First-principles data

r2SCAN+rVV10 gives PrClF$_{2}$ [R-3m] a volume per atom of 18.1 Å³/atom. r2SCAN+rVV10 predicts that Pt$_{2}$Bi [P6$_{3}$/mmc] has a volume per atom of 18.8 Å³/atom. r2SCAN predicts that ZrTa$_{2}$ [P6$_{3}$/mmc] has a magnetic moment per atom of 0.00 μ_B/atom. r2SCAN+rVV10 gives KF·4H$_{2}$O [P2$_{1}$/c] a volume per atom of 10.2 Å³/atom. When it is measured, the volume is 10.71 Å³/atom (diffraction). r2SCAN predicts that Y$_{3}$Ir$_{2}$In$_{3}$ [P-62m] has a magnetic moment per atom of 0.00 μ_B/atom. HSE06 with spin-orbit coupling where it matters, at 300 K predicts that strontium carbide [P3$_{1}$21] has a density of states effective mass for electrons m$_{de}$ with the HSE06 hybrid functional of 1.35 m0. r2SCAN predicts that GdSn$_{23}$O$_{47}$F [Amm2] has a theoretical density of 6.89 g/cm³, a formation energy with respect to competing phases of 30 meV atom⁻¹ and an atomisation energy per atom of 4.90 eV/atom. r2SCAN predicts that a (015) slab of TaPd$_{2}$ [Immm] has a work function Φ of 4.63 eV. r2SCAN predicts that Mn$_{4}$FeGa [C2/m] has a formation energy of -0.11 eV/atom. r2SCAN+rVV10 gives the (001) surface of BaSrC3 [Cm] (remark: may be polar) a surface formation energy of 0.71 J/m². r2SCAN predicts that NiTi$_{9}$O$_{15}$ [P-1] has a theoretical density of 4.72 g/cm³, a formation energy with respect to competing phases of 85 meV atom⁻¹, an atomisation energy per atom of 6.60 eV/atom and an electronic DOS g(E$_{F}$) of 0.25 per eV per atom. r2SCAN gives Ac8Pd9Se12 [I-42d] a formation energy of -1.50 eV/atom. r2SCAN gives Ni$_{3}$Al$_{2}$Si$_{3}$ [R3m] a compression modulus of 163 GPa. r2SCAN+rVV10 gives Y$_{3}$O$_{3}$ClF$_{2}$ [P-3m1] a compression modulus of 70 GPa. r2SCAN predicts that Sr$_{2}$Al$_{2}$C$_{2}$O [R-3m] has a formation energy of -1.00 eV/atom. r2SCAN predicts that CsNb3O8 [Cmcm] has a calculated bandgap energy of 3.03 eV. r2SCAN predicts that Ba$_{5}$Nb$_{3}$O$_{13}$ [P6$_{3}$/m] has a magnetic moment per atom of 0.00 μ_B/atom. r2SCAN+rVV10 gives GdAg$_{16}$In$_{15}$Se$_{16}$S$_{16}$ [P2] a volume per atom of 25.9 Å³/atom. PBEsol predicts that cubic titanium trialuminide has a volume per atom of 15.4 Å³/atom. r2SCAN gives CuTaW$_{3}$S$_{8}$ [P6$_{3}$/mmc] a magnetic moment per atom of 0.00 μ_B/atom. r2SCAN+rVV10 gives Cd4S3Br2 [I-4m2] a theoretical density of 4.72 g/cm³ and an atomisation energy per atom of 2.77 eV/atom. HSE06 gives HgZn$_{2}$SiS$_{5}$ [P1] a calculated direct band gap of 3.10 eV. HSE06 gives Y$_{7}$TiGeW$_{7}$O$_{32}$ [P1] a formation energy of -2.64 eV/atom. vdW-DF3-opt2 gives a (0001) slab of TiNb$_{2}$S$_{6}$ [P-3m1] a work function Φ of 6.35 eV. the study of adsorption in HSE06 (starting from r2SCAN's structures) gives a (0001) slab of Ti$_{5}$Mo$_{2}$Zn$_{2}$C$_{6}$ [R3m] (remark: on one of two sides that nearly tie) a H adsorption energy (HSE06) of -0.29 eV. r2SCAN+rVV10 gives lithium gallium telluride [P-4m2] a volume per atom of 29.1 Å³/atom. r2SCAN predicts that a (100) slab of pyrite iron disulfide [Pa-3] (nonmagnetic calculation) has a surface formation energy of 1.19 J/m². HSEsol gives ScAl$_{4}$N$_{5}$ [R3m] a calculated bandgap energy of 2.62 eV. Experiment gives Sc0.20Al0.80N (wurtzite, P63mc) a band gap of 5.4 eV (film, optical absorption). r2SCAN+rVV10 gives NaLiSb$_{2}$Se$_{4}$ [Imma] a formation energy of -0.71 eV/atom. r2SCAN gives a (010) slab of CaMgAl$_{2}$Si$_{2}$N$_{6}$ [P1] (remark: may be polar) a surface formation energy of 1.92 J/m². HSE06 gives Zn$_{4}$Be$_{6}$Ge$_{3}$Si$_{7}$N$_{20}$ [Pc] an assured m*$_{DOS}$,e (HSE06) of 0.39 m0 and a HSE06 minimum same-k energy spacing from the lowest conduction band to the next near the conduction band minimum (up to 5 eV) of 0.15 eV. r2SCAN+U gives Sr$_{2}$ScV$_{2}$O$_{9}$ [Pm] a volume per atom of 14.2 Å³/atom.